GW (G0W0@r2SCAN) run on YCu2BiO2Se2 (Cmm2), at 5 GPa finished: calculated band gap = 1.96 eV
AM05 run on Pb3Sn2Si3 (Amm2) finished: calculated band gap = 0.00 eV
DFT (r2SCAN) run on AgPtIr2W4 (Pmm2), (001) biaxial strain, ε = +0.5% finished: density of states within about 0.2 eV of the Fermi level = 0.498 states/eV per atom, energy relative to the unstrained cell = 1.444 meV/atom, mean in-plane stress, positive in tension = 3.095 GPa
DFT (PBEsol) run on Sr2Fe3O5 (Immm) finished: density = 5.758 g/cm³, mean distance to the nearest neighbour = 2.064 Å, lattice constant a = 3.350 Å, lattice constant b = 3.964 Å, lattice constant c = 18.36 Å, mean distance from the Fe site to its first shell of neighbours = 2.021 Å
HLE16 run on Tl2SCl4Br2 (I4/mmm) finished: mean electron effective mass = 1.02 m_e
PET-OMat-S (machine-learned potential) run on Lu6P2SbAs3 (Cm) (remark: without LO-TO splitting) finished: highest zone-center phonon frequency = 285 cm-1
DFT (PBEsol) run on ScInS2 (R3m) finished: volume = 21.6 Å³/atom
HSE06+D3 run on GaInSSe (R3m), (0001) biaxial strain, ε = -1.6% finished: volume = 25.2 Å³/atom
hybrid DFT (HSE06) run on L10 FeNi (P4/mmm) finished: net magnetic moment = 1.80 μB/atom; vs measured: Fe0.5Ni0.5 (alloy, Fm-3m): saturation moment per atom 1.69 μB (experimental value quoted from Swartzendruber et al.)
DFT (PBEsol) run on MnFe4Pd2Ni (P4/mmm), +2.4% uniaxial strain along [100] finished: density of states within about 0.2 eV of the Fermi level = 0.850 states/eV per atom, spin polarisation near the Fermi level = -14.17 %, largest spin moment on one atom = 2.918 μB, energy relative to the unstrained cell = 4.754 meV/atom, uniaxial stress, positive in tension = 4.949 GPa
DFT (LDA) run on InScCS (P2/m) finished: density of states within about 0.2 eV of the Fermi level = 0.166 states/eV per atom
HSE06+D3(BJ) run on CH3N3O2Se (P-1) finished: mean electron effective mass = 3.23 m_e